DFT results

PBE run on triclinic cupric tungstate finished: bulk modulus B0 = 76 GPa [observed: bulk modulus 139 GPa]
r2SCAN run on lanthanum hexaboride [Pm-3m, no. 221] finished: V/N = 10.3 Å^3/atom [observed: volume 10.26 Å³/atom (diffraction)]
r2SCAN run on carbon [Fd-3m, no. 227] finished: high-frequency dielectric constant = 5.78 [observed: electronic permittivity 5.85 (diamond, square of refractive index)]
rVV10 run on berndtite (stannic sulfide) [P-3m1, no. 164] finished: bulk modulus B0 = 37 GPa [observed: bulk modulus 27.9 GPa]
revPBE run on barium zinc fluoride [Cmc2_1, no. 36] finished: lattice constant a = 4.264 angstrom, lattice constant b = 15.263 angstrom, lattice parameter c = 6.048 angstrom [observed: a = 4.19, b = 14.518, c = 5.836 Å (50 K, diffraction, on the paper's own axes)]
r2SCAN+D4 run on corundum-type Mg4Ta2O9 [P-3c1, no. 165] finished: NAC-corrected ω_max at Γ = 822 cm⁻¹
HSE06 run on gadolinium sesquioxide [Ia-3, no. 206] finished: lattice constant a = 10.802 angstrom [observed: a = 10.79 Å (diffraction)]
LAK run on chromium dichloride [Pnnm, no. 58] finished: m_spin(Cr) = 3.44 μ_B [observed: ordered moment 3.68 μB (for Cr, 4.2 K)]
CAM-B3LYP run on alpha-Bi2O3 [P21/c], on the r2SCAN structure finished: calculated direct gap Eg^dir = 6.40 eV [observed: Bi2O3 (β, tetragonal, P-421c): band gap 2.58 eV]
optB88-vdW run on cubic perovskite barium zirconium oxide finished: V/N = 15.0 Å^3/atom [observed: volume 14.73 Å³/atom (diffraction)]
vdW-DF2 run on boron antimonide [F-43m, no. 216] finished: V/N = 19.6 Å^3/atom
r2SCAN0 run on chalcopyrite CuAlS2 [I-42d] finished: lattice constant a = 5.319 angstrom, lattice parameter c = 10.441 angstrom [observed: a = 5.31, c = 10.42 Å (experimental value quoted from Hahn et al.)]